Computed values

cubic Cu (space group No. 225), biaxially strained by +3% in the (110) plane, cell otherwise fixed by PBE (remark: doubtful) => strain-induced change in total energy 18.55 meV atom⁻¹
tetragonal Ge3Si (space group No. 115), -2% (001) biaxial strain by PBEsol => strain-induced change in total energy 7.990 meV atom⁻¹, direction-averaged in-plane stress σip (positive for tension) -2.994 GPa
MgZn2O3 (space group P63mc), on the lattice of CdZn2O3 by PBE0@PBE => calculated VBM–CBM gap 3.55 eV; vs measured: MgZn2O3 (alloy, P63mc): band gap = 3.99 eV (film, optical transmission)
monoclinic CN2Zr3 (space group No. 12) by r2SCAN => calculated VBM–CBM gap 0.00 eV
monoclinic Mo3W5 (space group No. 3), at p = 4 GPa by r2SCAN => V/N 15.7 Å^3/atom
monoclinic CaO6Sr2Te (space group No. 12) by PBEsol => formation energy per atom -2.49 eV atom⁻¹
orthorhombic Al3LaO12Sr3Ta (space group No. 38), uniaxial strain ∥ [100]: +1.6% by AM05 => electronic density of states near the Fermi level (within about 0.4 eV) 0.251 states/eV per atom
Ti (space group P6/mmm) by PBE => V/N 17.2 Å^3/atom; vs measured: Ti (P63/mmc): volume = 17.66 Å³/atom (diffraction)